Computed values

Crystal  Symmetry  Method  Volume [A^3/atom]  expt.
CrMoF₆  No. 148  r2SCAN+U  13  -
rock-salt rubidium bromide  -  r2SCAN  42  volume 40.65 Å³/atom (diffraction)
NaTe₃  No. 165  r2SCAN+rVV10  32  -
Eu₂PBr₂  No. 164  r2SCAN  32  -
Zn₂Si₂BN₅  No. 5  r2SCAN  9  -
Fe2Mo3N6  P63/mcm  r2SCAN  10  -
Na₃PdH₅  No. 127  r2SCAN  12  -
MoBr₂Cl₄  No. 12  HSEsol  28  -
RbMn₂F₈  No. 10  r2SCAN+U  16  -
Suzuki-type Li₆FeCl₈  -  r2SCAN+U  18  -
CuBe₄Al  No. 166  r2SCAN  9  -
NaLi₃TiO₄  No. 23  r2SCANh  11  -